LiAsF<sub>6</sub> in P4<sub>2</sub>/m, tetragonal by r²SCAN+rVV10 => average volume per atom 12.1 Å^3/atom
FeSb in Cmcm, orthorhombic by r2SCAN => average volume per atom 18.5 Å^3/atom
Ca<sub>3</sub>CoScO<sub>6</sub> in R-3c, rhombohedral by r²SCAN+U => average volume per atom 11.5 Å^3/atom
SnRu6Mo12Se24 in P-1 by r²SCAN+rVV10 => average volume per atom 21.1 Å^3/atom
Hf6CBr12 in R-3 by r²SCAN+rVV10 => average volume per atom 25.5 Å^3/atom
defect chalcopyrite ZnGa<sub>2</sub>Se<sub>4</sub> in I-4, tetragonal by r²SCAN+rVV10 => average volume per atom 23.8 Å^3/atom
BaPb(BO3)2 in R-3 by r²SCAN+rVV10 => average volume per atom 13.6 Å^3/atom
Pt3In3Ga4 in Im-3m, no spin by r²SCAN+rVV10 => average volume per atom 18.6 Å^3/atom
PbGe(BO<sub>3</sub>)<sub>2</sub> in R-3, rhombohedral by PBEsol => average volume per atom 11.0 Å^3/atom
Pb<sub>3</sub>ZnGe<sub>5</sub>O<sub>14</sub> in C2, monoclinic by PBEsol => average volume per atom 13.4 Å^3/atom
MgZr<sub>4</sub>C<sub>3</sub>N<sub>2</sub> in P3m1, trigonal by r2SCAN => average volume per atom 13.0 Å^3/atom
In2Te3 in Cc by r2SCAN => average volume per atom 37.2 Å^3/atom; vs experiment: In2Te3 (F-43m): volume = 35.18 Å³/atom (diffraction)
NiV3S6 in P-1 by r2SCAN => average volume per atom 16.7 Å^3/atom
KBiCo<sub>2</sub>O<sub>6</sub> in C2/m, monoclinic, no spin by r2SCAN => average volume per atom 14.9 Å^3/atom
AgCuZnBr4 in Pc by PBEsol => average volume per atom 26.7 Å^3/atom
LiSbO<sub>3</sub> in Fddd, orthorhombic by r2SCAN => average volume per atom 11.6 Å^3/atom; vs experiment: LiSbO3 (Pnna): volume = 10.78 Å³/atom (diffraction)
Bi<sub>2</sub>MgS<sub>4</sub> in Cm, monoclinic by r²SCAN+rVV10 => average volume per atom 25.1 Å^3/atom
Cu2Al2SeS3 in Pm by r²SCAN+rVV10 => average volume per atom 18.9 Å^3/atom
CrBe in P4/mmm, tetragonal by PBE => average volume per atom 9.9 Å^3/atom
CsCl3 in Pnma by r²SCAN+rVV10 => average volume per atom 32.6 Å^3/atom
CuAlSiSe<sub>4</sub> in I-4, tetragonal by r²SCAN+rVV10 => average volume per atom 22.8 Å^3/atom
CsCu<sub>4</sub>TeSe<sub>2</sub> in P4/mmm, tetragonal by r2SCAN => average volume per atom 22.0 Å^3/atom
rhombohedral MoB<sub>2</sub> by r²SCAN+rVV10 => average volume per atom 9.1 Å^3/atom; vs experiment: MoB2 (P6/mmm): volume = 8.36 Å³/atom (diffraction)
Ir2ZnB2 in I4/mmm by r2SCAN => average volume per atom 11.6 Å^3/atom; vs experiment: volume = 11.08 Å³/atom (diffraction)